- BeZnGe2As4 in I-4, tetragonal: SevenNet-l3i5+D3(BJ) (machine-learned potential) volume 21.0 Å³ per atom
- BaSO3 in P21/m, monoclinic: PBEsol+D3(BJ) volume 15.4 Å³ per atom
- In2Ga2PSb3 in Cm, at 3 GPa: r2SCAN volume 28.0 Å³ per atom
- wurtzite AlSb in P63mc, hexagonal, -0.75% (0001) biaxial strain: r2SCAN volume 29.2 Å³ per atom [experimental value: unstrained AlSb (F-43m): volume = 28.86 Å³/atom (diffraction)]
- Cd6ZnSe3Te4 in R3m, rhombohedral: SevenNet-l3i5+D3(BJ) (machine-learned potential) volume 31.1 Å³ per atom
- SiSn in P63mc, hexagonal, -1% (0001) biaxial strain: MACE-MPA-0 (machine-learned potential) volume 27.0 Å³ per atom
- MgIrSb in F-43m, cubic: HSE06 volume 19.9 Å³ per atom
- Hf2SnS2Se4 in P3m1, trigonal: r2SCAN+D3(BJ) volume 24.6 Å³ per atom
- Ba2AlGa3O8 in P1, triclinic: HSE06 volume 15.6 Å³ per atom
- BaSrAg2S2Se in Cm, monoclinic: PET-OMat-S+D3(BJ) (machine-learned potential) volume 26.3 Å³ per atom
- In4GaP5 in I-4, -4.5% uniaxial strain along [100]: r2SCAN+D3(BJ)-ATM volume 23.9 Å³ per atom
- NbVW2 in P4/mmm, tetragonal: SevenNet-l3i5 (machine-learned potential) volume 15.9 Å³ per atom
- Ta2Nb2CN in P3m1, trigonal, -2% (11-20) biaxial strain: PET-OMat-S (machine-learned potential) volume 13.6 Å³ per atom
- Ba3SSe2 in Immm, orthorhombic: r2SCAN volume 35.5 Å³ per atom
- Hf2SnSSe5 in P3m1, +1.6% uniaxial strain along [11-20]: rVV10 volume 26.0 Å³ per atom
- HfPd2 in P6/mmm, hexagonal: N12 volume 16.6 Å³ per atom
- B2 CoAl: TM volume 11.2 Å³ per atom
- IrAsSe in P213, cubic: MACE-MPA-0 (machine-learned potential) volume 18.0 Å³ per atom
- Nb5WC3N3 in P3m1: LDA volume 10.4 Å³ per atom
- Cu2ZnSiSeSTe2 in Cm: PET-MAD-S 1.6+D3(BJ) (machine-learned potential) volume 22.5 Å³ per atom
- Sr2SnO4 in Cmce, orthorhombic, -1% (100) biaxial strain: MACE-MPA-0+D3(BJ) (machine-learned potential) volume 14.8 Å³ per atom
- CsKTa2O6 in Fm-3m, cubic: rMS-RPBEl volume 13.6 Å³ per atom
- In2Al3As5 in I-4m2, tetragonal, external pressure of 1 GPa: r2SCAN+SOC volume 24.6 Å³ per atom
- SrSnP2O8 in C2/m, monoclinic: MACE-MPA-0 (machine-learned potential) volume 14.0 Å³ per atom [experimental value: SrSnP2O8 (C2/c): volume = 13.23 Å³/atom (293 K, diffraction)]